Simulation summary

Formula  Space group  System  Theory  Remark  Result  expt.
Cl3 Cs1 I2 Rb4  Immm  -  r2SCAN  -  cell volume per atom 43.4 Å³ per atom  -
Al1 Cu1 Te2  Pm  -  HSE06+D3  doubtful  cell volume per atom 26.6 Å³ per atom  -
Mo1 Nb1 Ta2  F-43m  -  LDA  -  ΔH<sub>f</sub> -0.06 eV atom⁻¹  -
Ca1 Cu4 Zn2  I4/mmm  -  HSE06  -  calculated bandgap 0.00 eV  -
Au1 Ni4 Sc1  F-43m  +3.6% axial strain along [111] at fixed cross-section  r2SCAN  -  electronic density of states near the Fermi level (within about 0.2 eV) 0.981 states/eV per atom; energy difference ΔE with respect to the unstrained lattice 14.42 meV/atom; stress along the uniaxial loading direction (positive for tension) 9.515 GPa  -
Co1 Mn1  Pmma  (001) biaxial strain, ε = -0.5%  mBEEF  -  electronic density of states near the Fermi level (within about 0.2 eV) 0.738 states/eV per atom; average Fermi velocity 3.429 10⁵ m/s; energy difference ΔE with respect to the unstrained lattice 1.062 meV/atom; ⟨σ<sub>∥</sub>⟩ (tension positive) -3.276 GPa  -
Ba1 Ni1 O4 Sr2  C2/c  external pressure of 5 GPa  HSE06  -  net magnetization 0.25 Bohr magnetons per atom  -
Cu1 Ga1 La2  Pmm2  -  mBEEF  -  electronic density of states near the Fermi level (within about 0.2 eV) 0.697 states/eV per atom; average Fermi velocity 3.186 10⁵ m/s  -
Li2 O3 Pt1  C2/m  external pressure of 5 GPa  r2SCAN  without LO-TO splitting  highest-frequency Γ mode without LO–TO splitting 624 1/cm  -
Ge1 Ni2 O6  C2/m  -  M06  -  calculated bandgap 3.48 eV  -
Cu1 Ge2 Sr1 Zn1  I-4m2  -  optB88-vdW  -  electronic density of states near the Fermi level (within about 0.2 eV) 0.243 states/eV per atom  -
H1 P1 Rb1 Sc1  P6<sub>3</sub>mc  -  r²SCAN+D3(BJ)  doubtful: it includes the strain energy of another functional's geometry  ΔH<sub>f</sub> -0.79 eV atom⁻¹  -
In1 Lu1 S2  R3m  -  PBEsol  -  hole effective mass m<sub>h</sub>* harmonically averaged over directions 0.278 m_0; Voigt–Reuss–Hill shear modulus 25.96 GPa; polycrystalline Young's modulus (Hill) 66.08 GPa; elastic constant C<sub>11</sub> 84.01 GPa; elastic constant C<sub>12</sub> 26.03 GPa  -
Cu4 Li1 Zr1  F-43m  strained +1.5% in shear between [110] and [001]  PET-MAD-S 1.6 (machine-learned potential)  -  energy difference ΔE with respect to the unstrained lattice 0.589 meV/atom; shearing stress (τ) 0.944 GPa  -
Au1 Nb1  Pmma  -  PBEsol  -  K<sub>0</sub> 203 GPa  -
In3Al3Sb2As4  P3m1  at 4 GPa  PBEsol  without LO-TO splitting  highest-frequency Γ mode without LO–TO splitting 387 1/cm  -
Al1 Bi4 In3  R3m  -  HSE06  -  electronic density of states near the Fermi level (within about 0.2 eV) 0.037 states/eV per atom  -
B1 Ga1 In2 P4  Pm  -  rev-vdW-DF2  doubtful: it includes the strain energy of another functional's geometry  ΔH<sub>f</sub> -0.13 eV atom⁻¹  -
Ag1 Al6  C2/m  lattice fixed to that of CuAl<sub>6</sub>  r2SCAN  -  electronic density of states near the Fermi level (within about 0.2 eV) 0.363 states/eV per atom  -
Ni1 Rh1 Si4  R-3m  -  PBEsol  -  elastic constant C<sub>33</sub> 264.3 GPa; elastic constant C<sub>44</sub> 49.47 GPa; isotropically averaged Drude plasma energy 5.048 eV; intraband plasma energy for polarisation parallel to the basal plane 5.185 eV; ħω_p,c 4.761 eV; ⟨ρλ⟩ (orientational average) 17.59 10⁻¹⁶ Ω m²  -
Ba1 Br1 Cl1 H1  Pm  (001) biaxial strain, ε = +1%  r²SCAN+D4  -  energy difference ΔE with respect to the unstrained lattice 0.767 meV/atom; ⟨σ<sub>∥</sub>⟩ (tension positive) 0.469 GPa  -
Ba3Lu4O9  R3  -  r2SCAN  -  wavenumber of the lowest-lying optical phonon at the Brillouin zone centre (negative if imaginary) 33.72 1/cm; average electronic part of the relative permittivity 4.011; directionally averaged long-wavelength refractive index 2.003; signed birefringence (n<sub>ε</sub> − n<sub>ω</sub>) 0.035  -
B1 Ga2 P3  I-4m2  -  LDA  -  ΔH<sub>f</sub> -0.20 eV atom⁻¹  -
Ge1 Sn5 V6  P3m1  -  MS-B86bl  doubtful: it includes the strain energy of another functional's geometry  ΔH<sub>f</sub> 0.76 eV atom⁻¹  -
Mg2Si  Fm-3m  +2.4% uniaxial strain along [001], other dimensions held  PBEsol  without LO-TO splitting  highest-frequency Γ mode without LO–TO splitting 270 1/cm  unstrained Mg2Si (Fm-3m): highest zone-centre phonon = 267 cm⁻¹ (at 300 K)
Au1 Cu4 Hf1  F-43m  (001) biaxial strain, ε = +1%  HSE06  -  calculated bandgap 0.00 eV  -
A15 V<sub>3</sub>Ge  Pm-3n  strained +3.6% in shear between [001] and [110]  HSE06  -  electronic density of states near the Fermi level (within about 0.2 eV) 0.877 states/eV per atom; energy difference ΔE with respect to the unstrained lattice 1.110 meV/atom; shearing stress (τ) 1.712 GPa  -
C4 Ge1 Pb1 Si4  Cm  -  r²SCAN+SOC  doubtful: it includes the strain energy of another functional's geometry  ΔH<sub>f</sub> 0.29 eV atom⁻¹  -
Ni1 Sn1  P6<sub>3</sub>/mmc  -  HSE06  -  electronic density of states near the Fermi level (within about 0.2 eV) 0.378 states/eV per atom; average Fermi velocity 9.615 10⁵ m/s  -
C1 N2 Nb3 W1  Imm2  -  PET-MAD-S 1.6 (machine-learned potential)  -  Voigt–Reuss–Hill shear modulus 113.2 GPa; polycrystalline Young's modulus (Hill) 298.1 GPa; ν<sub>VRH</sub> 0.316; polycrystalline P-wave velocity 6.476 km s⁻¹; polycrystalline shear wave velocity 3.358 km s⁻¹; θ<sub>D</sub>^el 490.5 K  -
Al2STe2  Imm2  -  r2SCAN  -  ΔH<sub>f</sub> -0.76 eV atom⁻¹  -
Al1 Bi1 O4  Cmcm  -  HSE06  -  calculated bandgap 1.89 eV  -